First-principles data

crystal, space group, system, theory, remark, result, experiment
Ni7Si, Fm-3m, -, DFT (PBEsol), -, second-order elastic constant C12 193.1 GPa; second-order elastic constant C44 137.6 GPa; isotropic Poisson ratio (VRH) 0.314; aggregate compressional wave velocity V_P 6.445 km/s; v_t (polycrystal) 3.353 km/s; Debye temperature from elastic wave velocities 512.4 K, -
CrH3, Pm-3m, -, DFT (PBEsol), -, second-order elastic constant C12 49.96 GPa; second-order elastic constant C44 121.0 GPa; isotropic Poisson ratio (VRH) 0.168; aggregate compressional wave velocity V_P 8.659 km/s; v_t (polycrystal) 5.471 km/s; Debye temperature from elastic wave velocities 1051 K, -
MnPtSn, F-43m, on the lattice of UPtSn, DFT (PBEsol), -, second-order elastic constant C12 19.80 GPa; second-order elastic constant C44 25.73 GPa; maximum atom-resolved spin moment 4.118 μ_B; isotropic Poisson ratio (VRH) 0.216; aggregate compressional wave velocity V_P 2.699 km/s; v_t (polycrystal) 1.625 km/s, "unstrained MnPtSn (cubic half-Heusler, F-43m): ordered moment 3.52 μB (for Mn, 2 K, powder neutron diffraction)"
Bi1 Mn2 Sb1, R-3m, in the Sc2SbBi lattice, r2SCAN meta-GGA, -, second-order elastic constant C12 20.27 GPa; second-order elastic constant C13 24.91 GPa; second-order elastic constant C33 53.78 GPa; second-order elastic constant C44 23.31 GPa; maximum atom-resolved spin moment 4.421 μ_B; isotropic Poisson ratio (VRH) 0.267, -
CrRuFeAl intermetallic, F-43m, -, DFT (PBEsol), -, second-order elastic constant C12 164.7 GPa; second-order elastic constant C44 120.2 GPa; maximum atom-resolved spin moment 1.084 μ_B; isotropic Poisson ratio (VRH) 0.290; aggregate compressional wave velocity V_P 6.976 km/s; v_t (polycrystal) 3.796 km/s, -
manganese scandium antimonide MnScSb2, P-3m1, -, DFT (PBEsol), -, second-order elastic constant C12 52.95 GPa; second-order elastic constant C13 56.63 GPa; second-order elastic constant C33 90.69 GPa; second-order elastic constant C44 75.52 GPa; maximum atom-resolved spin moment 2.958 μ_B; isotropic Poisson ratio (VRH) 0.261, -
ZrCo2In, Fm-3m, -, r2SCAN meta-GGA, -, second-order elastic constant C12 97.97 GPa; second-order elastic constant C44 90.25 GPa; maximum atom-resolved spin moment 0.934 μ_B; isotropic Poisson ratio (VRH) 0.263; aggregate compressional wave velocity V_P 5.349 km/s; v_t (polycrystal) 3.033 km/s, -
TaPtCoZn intermetallic, F-43m, -, r2SCAN meta-GGA, not the ground state, second-order elastic constant C12 188.9 GPa; second-order elastic constant C44 128.9 GPa; maximum atom-resolved spin moment 1.695 μ_B; isotropic Poisson ratio (VRH) 0.345; aggregate compressional wave velocity V_P 4.617 km/s; v_t (polycrystal) 2.243 km/s, -
FeIr3 intermetallic, I4/mmm, -, DFT (PBEsol), -, second-order elastic constant C12 214.7 GPa; second-order elastic constant C13 200.9 GPa; second-order elastic constant C33 515.7 GPa; second-order elastic constant C44 240.4 GPa; maximum atom-resolved spin moment 2.414 μ_B; isotropic Poisson ratio (VRH) 0.238, -
scandium iridium cobalt germanide ScIrCoGe, F-43m, in the ScIrCoSn lattice, DFT (PBEsol), -, second-order elastic constant C12 89.47 GPa; second-order elastic constant C44 38.05 GPa; maximum atom-resolved spin moment 1.040 μ_B; isotropic Poisson ratio (VRH) 0.356; aggregate compressional wave velocity V_P 4.002 km/s; v_t (polycrystal) 1.893 km/s, -
B2 PuTe, -, -, vdW-DF2, -, second-order elastic constant C12 24.99 GPa; second-order elastic constant C44 17.24 GPa; maximum atom-resolved spin moment 5.648 μ_B; isotropic Poisson ratio (VRH) 0.293; aggregate compressional wave velocity V_P 2.717 km/s; v_t (polycrystal) 1.470 km/s, -
ScHfIrCo intermetallic, F-43m, -, DFT (PBEsol), -, second-order elastic constant C12 137.8 GPa; second-order elastic constant C44 77.23 GPa; maximum atom-resolved spin moment 0.886 μ_B; magnetocrystalline anisotropy K per atom (K > 0 for an easy axis) 0.000 meV/atom; magnetocrystalline anisotropy energy density (positive for an easy axis) 0.000 MJ/m³; atomic orbital magnetic moment (most magnetic element) 0.044 μ_B, -
strontium iron tantalum oxide Sr2FeTaO6, Fm-3m, -, DFT (PBEsol), -, second-order elastic constant C12 107.3 GPa; second-order elastic constant C44 88.68 GPa; maximum atom-resolved spin moment 3.868 μ_B, -
AgZn5 intermetallic, P-62m, -, SOGGA, doubtful, second-order elastic constant C12 62.69 GPa, -
TiMn2Ga intermetallic, Fm-3m, -, r2SCAN meta-GGA, doubtful, second-order elastic constant C12 68.19 GPa; second-order elastic constant C44 91.83 GPa; maximum atom-resolved spin moment 3.248 μ_B; isotropic Poisson ratio (VRH) 0.229; aggregate compressional wave velocity V_P 5.003 km/s; v_t (polycrystal) 2.968 km/s, -
FeRhPd2 intermetallic, P4/mmm, in the FeRhNi2 lattice, DFT (PBEsol), -, second-order elastic constant C12 404.7 GPa; second-order elastic constant C13 406.4 GPa; second-order elastic constant C33 619.6 GPa; second-order elastic constant C44 236.5 GPa; maximum atom-resolved spin moment 2.848 μ_B; isotropic Poisson ratio (VRH) 0.340, -